DFT results

Crystal & Space group & Case & Method & Remark & Average volume per atom [Å³ per atom] & lab value \\
\hline
C8 Si7 Sn1 & No. 8 & at 3 gigapascals & PET-OMat-S+D3(BJ) (machine-learned potential) & - & 10.8 & - \\
YPb3 & Pm-3m & - & vdW-DF-cx & - & 28.4 & volume = 28.05 Å³/atom (diffraction) \\
FeB-type TiSi & Pnma & at 5 GPa & PET-OMat-S (machine-learned potential) & - & 14.5 & - \\
As2 Mg3 O8 & No. 14 & - & PBE & - & 13.9 & - \\
Ge1 Si3 & No. 31 & +1.5% (010) biaxial strain & Tersoff (force field) & - & 21.1 & - \\
B1 lead selenide & - & -2% (001) biaxial strain & GFN1-xTB (tight binding) & - & 25.0 & unstrained PbSe (Fm-3m): volume = 28.67 Å³/atom (298 K, diffraction) \\
Hg4ZnSe5 & I-4m2 & - & PBE+D3 & - & 28.7 & - \\
ZrTe2 & P-3m1 & +0.75% biaxial strain in the (0001) plane & LDA & - & 28.0 & - \\
O1 Zr3 & No. 155 & -2% [11-20] uniaxial strain & LDA & - & 16.9 & unstrained O1 Zr3 (R-3c): volume = 17.83 Å³/atom (diffraction) \\
Cr6 Ir1 N2 Ru1 & No. 123 & - & SevenNet-l3i5 (machine-learned potential) & - & 11.2 & - \\
PtBi2 & P31m & - & PET-OMat-S (machine-learned potential) & - & 27.4 & PtBi2 (Pa-3): volume = 25.09 Å³/atom (diffraction) \\
Hf1 O4 W1 & No. 65 & at 8 gigapascals & PBEsol & - & 11.5 & - \\
tantalum pentoxide (Ta₂O₅) & No. 139 & - & MACE-MPA-0 (machine-learned potential) & - & 19.0 & Ta2O5 (Pmmm): volume = 12.73 Å³/atom (diffraction) \\
KNaPb7 & P3m1 & - & PBE & - & 35.9 & - \\
Cd1 F4 Pb1 & No. 123 & - & PBE & - & 15.7 & - \\
Mo6 Ni1 Rh1 & No. 200 & -1% (110) biaxial strain & PET-OMAD-S (machine-learned potential) & - & 14.4 & - \\
S4 Sn1 V1 & No. 65 & - & AM05 & - & 20.6 & - \\
Si2 Ti1 Zr1 & No. 31 & +1% (001) biaxial strain & MACE-MPA-0 (machine-learned potential) & - & 16.4 & - \\
SiGe & I-4m2 & - & PET-OMAD-S (machine-learned potential) & - & 16.6 & - \\
ceria (CeO₂) & - & +1.5% (111) biaxial strain & PBE+D3 & - & 13.7 & unstrained CeO2 (Fm-3m): volume = 13.19 Å³/atom (295 K, diffraction) \\
wurtzite GaBi & P63mc & - & PET-OMAD-S (machine-learned potential) & - & 31.6 & - \\
Pt2 Se6 Ti1 & No. 164 & +2.4% (0001) biaxial strain & PBE+D3(BJ) & - & 20.9 & - \\
K2PtC2 & P-3m1 & - & PBEsol & - & 23.2 & - \\
Al1 Co1 Ta1 & No. 65 & - & EAM (force field) & doubtful: it relaxed to a cell whose proportions differ from the given one's by over 8% & 14.8 & - \\
Ge2 Mo1 Si2 W1 & No. 8 & +1% (001) biaxial strain & PET-OMat-S (machine-learned potential) & - & 14.7 & - \\
antiperovskite Mn₃GaC & - & - & r2SCAN & doubtful & 12.5 & volume = 11.83 Å³/atom (diffraction) \\
tungsten trisulfide (WS₃) & No. 221 & +1.2% (111) biaxial strain & PBEsol & - & 25.3 & - \\
Ag1 Ni1 Sn2 & No. 164 & - & PBEsol & - & 19.5 & - \\
Ga1 In1 Se1 Te1 & No. 46 & - & PBEsol & - & 26.6 & - \\
Hg1 O2 Zn1 & No. 156 & - & SevenNet-l3i5 (machine-learned potential) & - & 15.2 & - \\
Cd2 Mg2 S3 Se1 & No. 65 & +2% (010) biaxial strain & PBE & - & 20.7 & - \\
Ba2 S1 Te1 & No. 166 & - & PBEsol & - & 36.4 & - \\